Calculated properties

PBEsol predicts that AlSiP₃ (space group Pnma) has a mean atomic volume of 17.5 Å^3/atom. In the lab, it shows a volume of 17.61 Å³/atom (diffraction).
r2SCAN gives intermetallic Fe₂Pt₂Pd₅ (space group C2/m) a mean atomic volume of 14.5 Å^3/atom.
BEEF-vdW predicts that Zr3C2 (space group Immm) has a mean atomic volume of 15.7 Å^3/atom.
PBEsol gives ordered KNi₂Te₁.₅Se₀.₅ (space group Amm2) a mean atomic volume of 22.0 Å^3/atom.
r²SCAN+D3(BJ) gives Bi₂OS₂ (space group C2/m) a mean atomic volume of 23.3 Å^3/atom.
rev-vdW-DF2 predicts that ordered TaWS₁.₅Se₂.₅ (space group Cm) has a mean atomic volume of 20.4 Å^3/atom.
r2SCAN gives Ca₂AgN (calcium silver nitride) (space group Cmcm) a mean atomic volume of 20.2 Å^3/atom.
r2SCAN gives SrAg5Se4 (space group Immm) a mean atomic volume of 24.2 Å^3/atom.
PET-OMAD-S (machine-learned potential) predicts that Ag₃AuS₂ (silver gold sulfide) (space group Ibam) (remark: doubtful: it relaxed to a cell whose proportions differ from the given one's by over 8%) has a mean atomic volume of 18.5 Å^3/atom. In experiments on Ag3AuS2 (P4132), the volume is 19.13 Å³/atom (diffraction).
r2SCAN predicts that intermetallic WTi₂Al₃ (space group Amm2) has a mean atomic volume of 15.6 Å^3/atom.
r²SCAN+D3(BJ)-ATM predicts that ordered In₀.₂₅Al₀.₇₅P₀.₇₅As₀.₂₅ (space group Cm) has a mean atomic volume of 22.1 Å^3/atom.
PET-OMat-S (machine-learned potential) predicts that intermetallic PtPd₂Ag₆ (space group C2/m) has a mean atomic volume of 16.9 Å^3/atom.